BiSr₂H₂ (No. 139) was studied in HISS, where its mean atomic volume equals 23.3 Å³/atom. Within PET-OMat-S+D3(BJ) (machine-learned potential), AlGaIn₂As₄ (No. 115) (remark: without LO-TO splitting) is found to have a highest-frequency Γ mode without LO–TO splitting of 353 cm-1. Within HSE06, ScY₂CdN (No. 123) (keeping the MgY₂ScN lattice) is found to have a calculated energy gap of 0.00 eV. CdZnAl2In2O8 (Cm) was studied in r2SCAN+rVV10, where its E_f equals -2.17 eV atom⁻¹. SrFe2PAs (I4mm) was studied in r2SCAN, where its mean atomic volume equals 17.1 Å³/atom. Within HSE06, LaLiSTe (R-3m) (-0.75% biaxial strain in the (10-10) plane) is found to have a mean atomic volume of 27.4 Å³/atom. Within TASK, RbSnH (P21/m) is found to have a calculated min. direct gap of 1.338 eV. Within SevenNet-l3i5+D3(BJ) (machine-learned potential), Ba2Al2Se5 (P-3m1) (remark: without LO-TO splitting) is found to have a highest-frequency Γ mode without LO–TO splitting of 454 cm-1. WSeCl₄ (No. 2) (keeping the WSCl₄ lattice) was studied in rVV10, where its frequency of the lowest Γ-point optical mode (negative values denote imaginary frequencies) equals 43.42 cm-1. Within PBEsol+SOC, Al₄RuNbTi₂ (No. 47) is found to have a near-Fermi-level density of states (DOS, window half-width ≈ 0.2 eV) of 0.711 states/eV per atom. Th₄N₄BrCl₃ (No. 107) was studied in LAK (remark: doubtful: it includes the strain energy of another functional's geometry), where its E_f equals -2.49 eV atom⁻¹. Within LDA, AuSr₂ (No. 58) is found to have a near-Fermi-level density of states (DOS, window half-width ≈ 0.2 eV) of 0.570 states/eV per atom. Within r2SCAN+D4, In₂Ba₂O₅ (No. 121) is found to have a mean atomic volume of 17.3 Å³/atom. Measurements on In2Ba2O5 (Ima2) find a volume of 16.97 Å³/atom (diffraction). Ti2NbMoN2 (P4mm) was studied in PBEsol, where its near-Fermi-level density of states (DOS, window half-width ≈ 0.4 eV) equals 0.550 states/eV per atom and its highest Gamma-point phonon wavenumber of the calculated cell equals 676.0 cm-1. Within PBEsol, ZnMoTiHf (No. 99) is found to have an ab-plane electron-phonon resistivity at 300 K of 27.08 micro-ohm cm, a phonon-limited electrical resistivity ρc at 300 K of 43.91 micro-ohm cm, a total EPC strength λ of 0.569 and an electronic MFP λe (T = 300 K) of 3.533 nm. NbScO₄ (No. 12) was studied in vdW-DF-cx, where its calculated energy gap equals 3.18 eV. Experimentally, NbScO4 (monoclinic wolframite-type, P2/c) has a band gap of 4.8 eV (powder, UV-vis diffuse reflectance). InAl₂Y₆Mg₃ (No. 71) was studied in HSE06, where its mean atomic volume equals 25.4 Å³/atom. Within PBE0, InSc₂YN₄ (No. 99) (biaxially strained by +2.25% in the (001) plane) is found to have a calculated min. direct gap of 2.206 eV. Within LDA, IrPbNaH₆ (No. 156) is found to have an effective mass of electrons of 0.65 m_e. NaGeCl3 (R3c) (+2.25% biaxial strain in the (0001) plane, other dimensions held) was studied in r2SCAN, where its ε(0) equals 4.4. Within mBEEF, ZnCdSeTe (No. 160) is found to have a calculated min. direct gap of 0.540 eV. CdFeCs₂C₆N₆ (No. 225) (at 4 GPa) was studied in HSE06, where its calculated energy gap equals 5.89 eV. Within BEEF-vdW, IrCoV₂La (No. 63) is found to have a mean atomic volume of 18.0 Å³/atom. CdTlFCl₂ (No. 11) was studied in HISS, where its calculated min. direct gap equals 5.236 eV.